D03 Fe$_{3}$Ge
functional: LDA
average DOS within approximately ±0.2 eV of the Fermi level: 1.029 states/eV per atom
Fermi-surface average of v$_{F}$: 2.010 10⁵ m/s
near-E$_{F}$ spin polarization: 10.68 %
maximum atom-resolved spin moment: 2.391 μB
lab value: Fe3Ge (Pm-3m): ordered moment = 2.2 μB (for Fe, magnetization and Mossbauer spectroscopy)